Simulation summary

Within r2SCAN meta-GGA, Pt3Ag5 (Cmmm) is found to have a lattice parameter a of 7.958 angstrom, a cell length b of 8.331 angstrom, a cell parameter along the c axis of 3.966 angstrom, a density ρ of 14.21 g/cm^3 and a ⟨d$_{NN}$⟩ of 2.795 angstrom. 27H-SiC (under biaxial strain of +0.5% in the (0001) plane) was studied in GGA-PBEsol, where its total energy per atom referenced to zero strain equals 0.952 meV per atom and its average in-plane stress (σ$_{xx}$ + σ$_{yy}$)/2 (tensile > 0) equals 2.923 GPa. Within PBEsol+DMFT, CsTlRuBr6 (P42/mmc) is found to have a largest local d moment surviving at long times in the paramagnet of 1.747 μ_B and a largest instantaneous d-electron local moment of 2.142 μ_B. Within GGA-PBEsol, Mg$_2$Pb$_3$Se$_4$Te (Imm2) is found to have an atomic volume of 35 Å³ per atom. ZrCu3S4 (P-43m) was studied in r2SCAN meta-GGA, where its lattice parameter a equals 5.546 angstrom, its density ρ equals 3.991 g/cm^3, its ⟨d$_{NN}$⟩ equals 2.397 angstrom, its shortest Cu nearest-neighbour distance equals 2.400 angstrom and its maximum first-shell Cu–neighbour separation r$_{max}$ equals 2.400 angstrom. CoCuAl$_3$ (I4mm) (cell parameters taken from RuCuAl$_3$) was studied in GGA-PBEsol, where its density of electronic states g(E) within roughly 0.2 eV on either side of the Fermi level equals 0.540 states/eV per atom, its spin polarisation in the vicinity of the Fermi level equals -26.02 % and its largest local magnetic moment (spin contribution) equals 0.201 μ_B. Within r2SCAN meta-GGA, Ag2InBi3 (Amm2) is found to have a lattice parameter a of 3.445 angstrom, a cell length b of 5.090 angstrom, a cell parameter along the c axis of 18.22 angstrom, a density ρ of 9.950 g/cm^3 and a ⟨d$_{NN}$⟩ of 2.992 angstrom. Experimentally, Fe3Ge (Fm-3m) has a saturation moment per atom of 1.323 μB (saturation magnetisation). D03 Fe$_3$Ge was studied in LDA (VWN), where its net magnetization equals 1.2 μB/atom. Within PET-OMat-S (machine-learned potential), TiMn$_2$Ga$_5$ (I4/mmm) is found to have a B$_0$ of 107 GPa. UCu$_2$Si$_2$ (I4/mmm) was studied in r2SCAN meta-GGA, where its ΔH$_f$ equals -0.4 eV per atom. K$_2$PdO$_2$ (Immm) was studied in PET-OMat-S (machine-learned potential), where its atomic volume equals 17 Å³ per atom. ordered In$_{0.4}$Al$_{0.6}$P$_{0.4}$Sb$_{0.6}$ (R3m) was studied in PET-MAD-S 1.6 (machine-learned potential), where its B$_0$ equals 55 GPa.